Simulation summary

compound, space group, expt., functional, B_0 [GPa]
tetragonal thallium indium telluride, No. 140, "bulk modulus 19.4 GPa (tetragonal TlSe-type (B37), powder, high-pressure synchrotron XRD)", PBE, 19
Hf5Se6Te4, P3m1, -, PBE+D3(BJ), 33
HfNb3Al2C2, No. 156, -, PET-OMAD-S (machine-learned potential), 152
ordered In0.5Ga0.5Se, No. 160, -, LDA, 34